At the TPSS level, monoclinic In3Ga3Te5Se (space group No. 6) (remark: doubtful: it includes the strain energy of another functional's geometry) shows a mixing energy relative to InGaTe2 and InGaSe2 in the P2/m structure of 9.893 meV/atom.

According to DFT-PBEsol, tetragonal PtAl (space group No. 123) has a formation enthalpy of -0.94 eV per atom. In the lab, PtAl (P213) shows a formation enthalpy of -199.9 kJ/mol, or -1.036 eV/atom (quoted from the de Boer and Pretorius compilations).

According to DFT-PBEsol, the (010) surface of beta-Ag2Te (space group P21/c) (6.6 Å film) has a CBM depth below vacuum of 4.37 eV.

At the DFT (LDA) level, an aluminum-on-tin substitution in tetragonal SnSe (space group No. 139) (under +0.75% of biaxial strain in the (001) plane, 12.5% Al) shows a calculated energy separation between the highest filled and lowest empty states of 0.000 eV.

According to DFT-PBE, tetragonal Si3Ge5 (space group No. 111) (under -1% of biaxial strain in the (001) plane) has a lattice parameter along the a axis of 5.593 Å and a length of lattice vector c of 5.688 Å.

At the DFT-PBE level, orthorhombic HfTa2NbO8(010) surface (space group No. 44) (7.0 Å film) shows a mean nearest-neighbour (NN) spacing of 1.976 Å, a slab thickness between the outermost nuclei of 6.354 Å and a shortest interatomic distance d_min of 1.857 Å.

According to DFT (LDA), neutral gallium on the boron site in hexagonal GaBS2 (space group No. 187) (32-atom cell) has a calculated widest DOS gap near the Fermi level EF of 1.078 eV and a calculated energy separation between the highest filled and lowest empty states of 1.078 eV.

According to DFT-PBE, Al4N2SbP (space group Pm) has a density of states within about 0.4 eV of the Fermi energy of 0.125 states/eV per atom.